DFT results

Task: estimate the DFT (PBEsol) result for Ga$_6$P$_5$As [P$\bar{4}$m2, tetragonal] (uniaxial strain ∥ [100]: -0.5%).
Answer: calculated direct band gap 1.370 eV

In experiments on LiCl (Fm-3m), the band gap is 9.4 eV.
Task: estimate the HSE06@PBE result for rock salt LiCl [Fm$\bar{3}$m, cubic].
Answer: calculated direct band gap 7.880 eV

Task: estimate the PBE+SOC result for Al$_3$SbAs$_2$ [P3m1, trigonal] (same cell size and shape as Ga$_3$SbAs$_2$).
Answer: calculated direct band gap 0.557 eV

Q: What does r2SCAN+D3(BJ) give for cubic Li$_2$S?
A: The calculated direct band gap is 5.028 eV.

Task: estimate the HSE06 hybrid DFT result for GaCuAsBr [I2$_1$2$_1$2$_1$, orthorhombic].
Answer: calculated direct band gap 1.166 eV

Q: What does DFT (PBEsol) give for SrCaTi2O6 [I-42m] (+3% shear strain between [100] and [001])?
A: The calculated direct band gap is 2.339 eV.

Experiment gives GaInO3 (β-Ga2O3 type, C2/m) a band gap of 3.3 eV (approximate).
Task: estimate the GW (G0W0 from PBE) result for GaInO$_3$ [R$\bar{3}$, rhombohedral].
Answer: calculated direct band gap 3.362 eV

Q: What does HSE06@PBE give for ordered Ba$_{0.5}$Sr$_{0.5}$ZrO$_3$ [Amm2, orthorhombic] ([010], [001] shear strain component = +1.5%)?
A: The calculated direct band gap is 5.498 eV.